Formula; Space group; Case; experiment; Method; Remark; Atomic volume [Å3/atom]
Mn₂Ta Laves phase; -; -2% equibiaxial strain in (101̄0); unstrained Mn2Ta (P63/mmc): volume = 13.26 Å³/atom (diffraction); MACE-MPA-0 (machine-learned potential); -; 12.8
SiGe2Sb4; P21/m; -; -; MACE-MPA-0 (machine-learned potential); doubtful: it relaxed to a cell whose proportions differ from the given one's by over 8%; 31.9
MoWS₂Se₂; No. 8; -; -; GFN1-xTB (tight binding); -; 18.2
Al₂Ga; No. 139; -; -; PBE; -; 17.0
ThCoGa4; Cmcm; -3% uniaxial strain along [001]; -; r2SCAN; -; 17.5
CdSn3O4; P4mm; -; -; optB88-vdW; -; 19.4
Bi₃V₅O₁₄; No. 8; -; -; PBE+U; -; 15.9
Ni₅CoFe₆; No. 123; -; -; MACE-MPA-0 (machine-learned potential); -; 11.4
TaSbO5; P2/m; -; -; MACE-MPA-0 (machine-learned potential); -; 12.7
Zn₃Cd₂S₅; No. 160; +2.4% equibiaxial strain in (0001); -; PBEsol; -; 22.0
MgPb₃O₄; No. 123; -; -; rVV10; -; 17.3
Nb₄W₃; No. 166; -; -; PET-OMat-S (machine-learned potential); -; 17.9
WTiCN; No. 143; P = 2.5 GPa; -; PBE; -; 10.8
NbHfSr₂O₆; No. 123; P = 9 GPa; -; SevenNet-0 (machine-learned potential); -; 13.3
InGa₂P₂As; No. 44; -2.4% uniaxial deformation along [100]; -; GFN1-xTB (tight binding); -; 23.4
SnGeO4; Pmn21; -; -; WC; -; 11.1
BiPbO₂Cl; No. 63; -1% equibiaxial strain in (100); unstrained BiPbO2Cl (Cmcm): volume = 19.49 Å³/atom (diffraction); PET-OMat-S+D3(BJ) (machine-learned potential); -; 19.3
GaTlSeTe; No. 8; -; -; PBEsol; -; 28.7
Pb₂TeS₅; No. 15; -; -; PBEsol; -; 24.8
β-MnO₂; -; -; volume = 9.26 Å³/atom (diffraction); PBE; not the ground state; 9.5
GeSi₇; No. 38; +1% uniaxial deformation along [001]; -; GFN1-xTB (tight binding); -; 22.3
WNi; No. 166; -; -; PBEsol; -; 13.4
TiSi2O6; C222; -1% biaxial strain in the (001) plane; -; rigid-ion Morse (force field); -; 15.4
Zr2Ag; I4/mmm; at 1.5 GPa; Zr2Ag (I4/mmm) at ambient pressure: volume = 21.08 Å³/atom (diffraction); MEAM (force field); -; 20.9